First-principles data

γ-silicon nitride [Fd-3m] by BLYP => cell volume per atom 8.6 Å³ per atom; vs lab value: Si3N4 (P63/m): volume = 10.40 Å³/atom (295 K, diffraction)
alpha-lithium oxide by vdW-DF2 => cell volume per atom 8.3 Å³ per atom; vs lab value: volume = 8.18 Å³/atom (diffraction)
L12 PdAu3 [Pm-3m] by rVV10 => cell volume per atom 17.8 Å³ per atom
Ag [Fm-3m] by revPBE+D3 => cell volume per atom 16.5 Å³ per atom; vs lab value: volume = 16.87 Å³/atom (diffraction)
klockmannite CuSe [P63/mmc] by SCAN => cell volume per atom 19.7 Å³ per atom; vs lab value: volume = 19.31 Å³/atom (diffraction)
zincblende beryllium sulfide [F-43m] by LDA => cell volume per atom 13.8 Å³ per atom
ε-iron monosilicide by PBE => cell volume per atom 11.0 Å³ per atom
aluminum arsenide by optB86b-vdW => cell volume per atom 23.1 Å³ per atom; vs lab value: volume = 22.67 Å³/atom (diffraction)